Simulation summary

- AlCuSTe [Cc, no. 9], (010)-oriented surface, 4.0 Å film: HSE03 theoretical lowest direct bandgap 3.046 eV
- baddeleyite-type TaNO, (110)-oriented surface, 7.0 Å film: HSE12 theoretical lowest direct bandgap 3.414 eV [measured: bulk TaNO (P21/c): smallest direct gap 2.67 eV (powder, optical)]
- CdYCsBr6 [P312, no. 149], (11-20)-oriented surface, 3.6 Å film: DFT (PBEsol) theoretical lowest direct bandgap 3.582 eV
- GaTe [R-3m]: HSE06+D3 theoretical lowest direct bandgap 1.246 eV [measured: GaTe (P63/mmc): smallest direct gap 1.45 eV (film, optical transmission)]
- ilmenite-type magnesium metagermanate [R-3, no. 148], (10-11)-oriented surface, 12.3 Å film: TASK theoretical lowest direct bandgap 4.474 eV [measured: bulk MgGeO3 (Pbca): optical gap 5.68 eV (polycrystal, 295 K, diffuse reflectance)]
- AlSiCN [P3m1, no. 156]: MVS theoretical lowest direct bandgap 5.162 eV
- Pb4SnSSe4 [C2/m], (010) surface, 4.3 Å film: hybrid DFT (HSE06) theoretical lowest direct bandgap 2.042 eV
- Ga4AlN2P3 [R3m], (11-20) surface, 5.4 Å film: r2SCAN+SOC theoretical lowest direct bandgap 1.126 eV
- SrPSe3 [P2_1/c, no. 14]: hybrid DFT (HSE06) theoretical lowest direct bandgap 3.100 eV
- zinc carbodiimide [I-42d, no. 122], (110)-oriented surface, 15.5 Å film: HISS theoretical lowest direct bandgap 5.452 eV
- GaRbSbH [P3m1, no. 156], (11-20)-oriented surface, 6.5 Å film: hybrid DFT (HSE06) theoretical lowest direct bandgap 1.663 eV
- PtCaH4 [Immm, no. 71], (100)-oriented surface, 11.6 Å film: hybrid DFT (HSE06) theoretical lowest direct bandgap 2.277 eV
- CaWO4 [P2/c], (010) surface, 11.5 Å film: hybrid DFT (HSE06) theoretical lowest direct bandgap 5.377 eV
- Hf2La2O5Se2 [I4/mmm, no. 139], (101)-oriented surface, 4.0 Å film: HISS+SOC theoretical lowest direct bandgap 3.623 eV
- Rb2PtAs2 [Cmcm], (100) surface, 6.6 Å film: HISS theoretical lowest direct bandgap 1.308 eV
- RaLi2SiS4 [I-42m, no. 121], (100)-oriented surface, 16.5 Å film: hybrid DFT (HSE06) theoretical lowest direct bandgap 3.699 eV